Computed values

Within DFT (PBEsol), ordered Sr0.5Ca0.5NbO3 [#225] is found to have a formation energy of -2.87 eV per atom.

Within r²SCAN+rVV10, ordered AlSe0.75S0.25 [#156] (biaxially strained by -1.5% in the (0001) plane) is found to have a computed smallest direct gap of 2.709 eV.

Within DFT (PBEsol), FeCo2Ga [#65] is found to have a lattice constant a of 5.616 Å, a lattice constant b of 11.32 Å, a lattice constant c of 2.871 Å, a density of 8.864 g/cm³, a mean distance to the nearest neighbour of 2.435 Å and a shortest distance from Fe to its first shell of neighbours of 2.423 Å.

Within LDA (VWN), Bi2InN3 [#71] is found to have a density of states within about 0.2 eV of the Fermi level of 0.091 states/eV per atom.

ordered TlTe0.125S0.375Se0.5 [#156] was studied in r²SCAN+D3(BJ), where its formation energy equals -0.22 eV per atom.

An atomically thin sheet of WSSe (ε = +4% along the shortest lattice translation, zero transverse strain) was studied in Stillinger-Weber (force field), where its energy relative to the unstrained cell equals 17.77 meV/atom and its uniaxial stress, positive in tension equals 4.626 N/m.

Within DFT (r2SCAN), ordered Zr0.4Ti0.6N [#12] (under 1.5 GPa pressure) is found to have a lattice constant a of 10.30 Å, a lattice constant b of 3.103 Å, a lattice constant c of 7.599 Å, a density of 6.218 g/cm³, a mean distance to the nearest neighbour of 2.123 Å and a shortest distance from Zr to its first shell of neighbours of 2.190 Å.

MnZrO3 [#161] was studied in rigid-ion Morse (force field) (remark: not the ground state), where its elastic constant C44 equals 117.7 GPa, its highest zone-centre vibration of the computed cell equals 872.5 cm⁻¹, its Poisson's ratio (Hill average) equals 0.276, its longitudinal speed of sound in a polycrystal equals 7.591 km/s, its transverse speed of sound in a polycrystal equals 4.224 km/s and its elastic Debye temperature equals 605.7 K.

Ir3CuAl12 [Pmm2] (at 10 GPa) was studied in DFT-LDA, where its density of states within about 0.4 eV of the Fermi level equals 0.257 states/eV per atom.

t-hafnium oxide (under 5 GPa pressure) was studied in DFT (PBE), where its computed band gap equals 4.69 eV. As measured, HfO2 (amorphous) at ambient pressure has a band gap of 5.7 eV (electron energy loss spectroscopy).

rocksalt potassium fluoride (under 12 GPa pressure) was studied in optB88-vdW (remark: doubtful), where its hole mass (harmonic mean over directions) equals 2.460 m_e.

hcp copper was studied in rSCAN (remark: doubtful: it includes the strain energy of another functional's geometry), where its energy relative to the I4/mmm structure equals -29.46 meV/atom.

Within PET-OMAD-S (machine-learned potential), VHf7Si8 [#47] is found to have a formation energy of -0.49 eV per atom.

Within EAM (force field), CoFe [#74] is found to have a volume of 11.4 Å³ per atom. Measurements on CoFe (Pm-3m) find a volume of 11.66 Å³/atom (diffraction).

Cr4Co4Ga7 [#139] was studied in DFT (PBE), where its formation energy equals -0.03 eV per atom.

MgCuO2 [P-6m2] was studied in WC (remark: doubtful: a missing or small moment may come from starting with too little spin, or none), where its density of states within about 0.2 eV of the Fermi level equals 0.449 states/eV per atom and its mean Fermi velocity equals 2.875 10⁵ m/s.